We ran PBEsol on the (110) surface of IrGe [Pnma] (9.0 Å film) and found that its mean nearest-neighbor separation is 2.422 Å, its distance between the top and bottom atomic planes of the slab is 8.242 Å and its shortest interatomic distance is 2.375 Å.
When Th3P4-type La<sub>3</sub>S<sub>4</sub> is calculated with r²SCAN, the cell parameter a is 8.759 Å. Experiment gives it a = 8.73 Å.
We ran PET-OMat-S (machine-learned potential) on PtHfSi [P2<sub>1</sub>/m] (remark: without LO-TO splitting) and found that its highest phonon wavenumber at q = 0 (without LO–TO splitting) is 386 cm^-1.
When a slab cut parallel to the (10-10) plane of CoFe<sub>3</sub>Ta<sub>2</sub> (approximately 12 Å thick, indexed in the unit cell of the ordered structure) is calculated with HSE03, the DOS within ~0.2 eV of E<sub>F</sub> is 0.588 states/eV per atom, the spin polarization ratio near the Fermi energy is 18.80 % and the largest on-site spin moment is 3.164 μB.
We ran r2SCAN+SOC on the (110) surface of HfPtCuIn [F-43m] (9.1 Å film) (remark: doubtful) and found that its DOS within ~0.2 eV of E<sub>F</sub> is 0.486 states/eV per atom.
When Pt substituting for Au in UAu2 [P6/mmm] (1 in 24) is calculated with PBEsol (remark: not the ground state), the cell parameter a is 4.774 Å, the c-axis length is 2.928 Å, the mean dopant-site bond length (CN = 11) is 2.957 Å and the relative change in mean atomic volume is -0.380 %.
When TaN [I41md] is calculated with HSE06, the V/N is 11 A^3/atom. Experiment gives TaN (P6/mmm) a volume of 11.28 Å³/atom (diffraction).
When ordered GeS<sub>1.5</sub>Se<sub>0.5</sub> [Cm] is calculated with rVV10, the formation energy per atom is -0.3 eV/atom.
When Co<sub>2</sub>Ge<sub>3</sub>O<sub>8</sub>(100) [C2/m] (4.8-Å-thick slab) is calculated with r²SCAN, the net spin moment is 0.5 μ_B/atom.
We ran revTPSS on In substituting for Zn in ilmenite-type ZnTiO3 [R-3] (1 in 8) and found that its computed largest spacing between adjacent energy levels near the Fermi level is 3.052 eV and its computed E<sub>LUMO</sub> − E<sub>HOMO</sub> is 0.040 eV. In experiments on undoped ZnTiO3 (R-3), the band gap is 3.1 eV.
When Sr<sub>K</sub> in perovskite FeKF<sub>3</sub> (1 of 8 replaced) is calculated with PBEsol, the substitution energy E<sub>sub</sub> is -0.9 eV.
When Ga<sub>Co</sub> (site 1 of 2) in Co<sub>3</sub>Se<sub>4</sub>O<sub>10</sub>Cl<sub>2</sub> [C2/m] (1 of 6 replaced) is calculated with r²SCAN, the substitution energy E<sub>sub</sub> is -0.3 eV.
We ran PBEsol on Br<sub>Se</sub> (site 3 of 3) in Ti<sub>5</sub>Se<sub>8</sub> [C2/m] (1 of 16 replaced) and found that its substitution energy E<sub>sub</sub> is 0.2 eV.
We ran PET-OMat-S (machine-learned potential) on Ni<sub>3</sub>La<sub>2</sub>Si<sub>2</sub> [C2/m] and found that its arithmetic mean of the Voigt and Reuss shear moduli is 36.30 GPa, its isotropic Young's modulus in the Voigt–Reuss–Hill (VRH) scheme is 96.82 GPa, its isotropic Poisson ratio (VRH) is 0.334, its polycrystalline P-wave velocity is 4.646 km/s, its polycrystalline transverse sound velocity is 2.322 km/s and its elastic-constant Debye temperature T<sub>D</sub> is 296.1 K.
When substitutional vanadium on the Ti site in AuCo<sub>4</sub>Ti [F-43m] (1 of 4 replaced) is calculated with PBEsol (remark: doubtful), the DOS within ~0.4 eV of E<sub>F</sub> is 1.248 states/eV per atom, the spin polarization ratio near the Fermi energy is -60.63 % and the largest on-site spin moment is 1.436 μB.
We ran HISS on La<sub>Ba</sub> in Cr<sub>2</sub>Ba<sub>3</sub>S<sub>6</sub> [R-3c] (1 of 12 replaced) (remark: not the ground state) and found that its computed largest spacing between adjacent energy levels near the Fermi level is 2.117 eV, its computed E<sub>LUMO</sub> − E<sub>HOMO</sub> is 2.117 eV, its net spin magnetisation per cell is 25 μB and its largest on-site spin moment is 3.626 μB.